{"formula": "MgAl2", "sg": "P-3m1", "xc": "PBEsol", "volume [Å³ per atom]": 18.1}
{"formula": "Cr2O3", "sg": "R-3c", "case": "Zn substituting for Cr, 1 in 16", "xc": "PBEsol", "substitution energy [eV]": 1.81}
{"formula": "Hf3TaNb2C6", "sg": "P-3m1", "xc": "PBEsol", "density of states within about 0.4 eV of the Fermi level [states/eV per atom]": 0.298}
{"formula": "MgZnSn2O6", "sg": "R3", "case": "neutral Sn monovacancy (site 2 of 2), 40-site supercell, all Δμ = 0 relative to the elemental phases", "xc": "WC", "remark": "doubtful: it includes the strain energy of another functional's geometry", "defect formation energy [eV]": 9.94}
{"formula": "InGaAlP3", "sg": "C2", "case": "Sn substituting for Ga (site 1 of 2), 1 in 6", "xc": "r2SCAN", "calculated widest gap near the Fermi level [eV]": 1.653, "calculated gap between filled and empty levels [eV]": 0.000}
{"formula": "Eu3Zn6As4P2", "sg": "C2/m", "xc": "PBE+D3(BJ)+U", "largest spin moment on one atom [μB]": 6.715}
{"formula": "K2MnTe2", "sg": "Ibam", "xc": "HSE06", "calculated band gap [eV]": 2.58}
{"formula": "HfZrMo2S8", "sg": "Pm", "xc": "PBE+D3(BJ)", "volume [Å³ per atom]": 19.0}
{"formula": "Ba2AlSbO6", "sg": "P4/mmm", "case": "neutral O monovacancy (next to 2 Sb), 30-site supercell, all Δμ = 0 relative to the elemental phases", "xc": "r2SCAN", "defect formation energy [eV]": 3.97}
{"formula": "TaFeP", "sg": "Pnma", "case": "(010) surface, 7.1 Å thick", "xc": "MACE-MPA-0 (machine-learned potential)", "surface energy [J/m²]": 2.51}
{"formula": "NiCu", "sg": "P-6m2", "case": "substitutional Fe on the Ni site (site 3 of 3), doped with 6.67% iron", "xc": "PBEsol", "remark": "doubtful: the cells may be in different spin or electronic states, so their differences needn't come from the stated change", "density of states within about 0.4 eV of the Fermi level [states/eV per atom]": 0.966, "net spin moment of the cell [μB]": 8.224}
{"formula": "Hg2P3Cl", "sg": "C2/c", "case": "(001) surface, 7.5 Å thick", "xc": "PBEsol", "electron affinity [eV]": 5.23}
{"formula": "Si2SnGe", "sg": "Pmm2", "case": "neutral interstitial H atom, 24-site supercell, all Δμ = 0 relative to the elemental phases", "xc": "PET-OMAD-S (machine-learned potential)", "defect formation energy [eV]": 0.82}
{"formula": "CdGePAs", "sg": "R3m", "case": "(11-20) surface, 4.1 Å film", "xc": "PET-OMAD-S (machine-learned potential)", "surface energy [J/m²]": 0.44}
{"formula": "elemental silver", "sg": "Fm-3m", "xc": "PET-OMAD-S (machine-learned potential)", "volume [Å³ per atom]": 16.6, "experimental value": "volume 17.05 Å³/atom (293 K, diffraction)"}
{"formula": "Ga2Al2PN3", "sg": "Fmm2", "case": "(110) surface, 11.9 Å thick", "xc": "PBEsol", "ionization potential [eV]": 4.54}